First-principles data

- MgAl₂O₄ spinel [Fd-3m, cubic]: DFT (PBEsol) mean atomic volume 9.5 Å3/atom; vs measured: volume 9.87 Å³/atom (diffraction)